Computed values

Formula  Symmetry  System  Theory  Remark  Result  measured
NiRe2O8  P-3  spins parallel  LDA+U  -  highest spin magnetic moment among all atomic sites 1.777 μB  -
SnCuO2  C2/m, no. 12  -  optB88-vdW  doubtful: the run may have ended in a false, metastable or unconverged electronic or spin state  highest spin magnetic moment among all atomic sites 0.001 μB  -
H4MnO2Cl2  C2/m  -3% uniaxial strain along [001]  DFT-HSE06  not the ground state  highest spin magnetic moment among all atomic sites 4.588 μB  -
Ni2AgIO6  R3, no. 146  -1% (0001) biaxial strain  HISS  not the ground state  highest spin magnetic moment among all atomic sites 1.799 μB; strain energy Es 2.099 meV atom⁻¹; ⟨σ∥⟩ (tension positive) -2.958 GPa  -
MnCa2I6  P-31m, no. 162  at 1 GPa  rev-vdW-DF2  -  highest spin magnetic moment among all atomic sites 4.332 μB; magnetocrystalline anisotropy per atom (positive favours an easy axis over an easy plane) -0.009 meV atom⁻¹; volumetric magnetocrystalline anisotropy Kmc (positive for easy axis, negative for easy plane) -0.041 MJ/m³; atomic orbital magnetic moment (most magnetic element) 0.028 μB  -
MoTa3O8  I4/mmm, no. 139  -  DFT-r2SCAN  -  highest spin magnetic moment among all atomic sites 1.649 μB  -
FeCo2Si  Fm-3m, no. 225  strained +3.6% in shear between [001] and [110]  PBEsol+SOC  -  highest spin magnetic moment among all atomic sites 2.667 μB; maximum absolute local orbital moment 0.067 μB  unstrained FeCo2Si (L2_1 full Heusler, Fm-3m): ordered moment 2.6 μB (for Fe, 300 K, XMCD at L2)
ordered Ba1.5Ca0.5IrO4  P-3m1, no. 164  -  DFT-HSE06  -  highest spin magnetic moment among all atomic sites 0.548 μB  -